Calculated properties

trigonal Be2NbSi2Y (P-3m1), V_Be⁰, 24-atom cell, μi = μi(pure element) by PBE -> formation energy 0.7 eV
HgZnO2 (P3m1) by AM05 -> calculated gap between filled and empty levels 0.000 eV
alpha-Bi2O3 (P2_1/c), (0 1 0) face, t_film = 8.1 Å by HSE06@PBE -> electron affinity 2.4 eV
PtPdSi (P-62m) by PET-OMAD-S (machine-learned potential) -> formation energy -0.8 eV/atom
brucite H2MgO2 (P-3m1), free-standing 2D crystal, 1 ML by PBEsol+D3 -> electron affinity 0.5 eV
cubic Ga4NP3 (P-43m) by PBE -> density 4.377 g/cm³, mean distance to the nearest neighbour 2.185 Å, lattice constant a 5.270 Å, mean distance from P to its 4 nearest neighbours 2.356 Å, mean distance from N to its 4 nearest neighbours 2.083 Å
metacinnabar (HgS), (1 1 0) face, t_film = 8.3 Å by PBEsol -> electron affinity 4.8 eV
orthorhombic As2Ga3Sb (Imm2), (0 1 0) face, t_film = 18.5 Å by PET-OMAD-S (machine-learned potential) -> surface energy 0.6 J/m2
cubic BP, (1 1 0) face, t_film = 6.4 Å by PBE -> electron affinity 5.1 eV
monoclinic GaIn3P4 (Cm), (0 1 0) face, t_film = 10.2 Å by PBEsol -> calculated band gap 1.4 eV [measured: In0.75Ga0.25P (P63mc): band gap 1.6 eV (nanostructure, 10 K, photoluminescence assigned to band-to-band emission)]
La2PbS4 (I-42d), Au substituting for Pb, 1 in 4 by WC -> calculated widest gap near the Fermi level 1.351 eV, calculated gap between filled and empty levels 0.000 eV
TiO2(B) (C2/m), (110) surface, 7.1 Å film by PBEsol -> ionization potential 7.4 eV [measured: TiO2 (P42/mnm): ionisation energy 8.2 eV ((110) face)]
monoclinic S4SnZr (P2/m) by PBE+D3(BJ) -> mean spacing of the layers 5.728 Å
orthorhombic LaSi (Cmcm), (1 0 0) face, t_film = 9.2 Å by PBE -> density of states within about 0.2 eV of the Fermi level 0.894 states/eV per atom
Be2Si2As3P (Pm) by PBEsol -> density of states within about 0.4 eV of the Fermi level 0.085 states/eV per atom
KScO2 (R-3m), (11-20) surface, 6.4 Å film by PBEsol -> mean distance to the nearest neighbour 2.173 Å, distance between the film's outermost nuclei 5.609 Å, shortest distance between two atoms 1.958 Å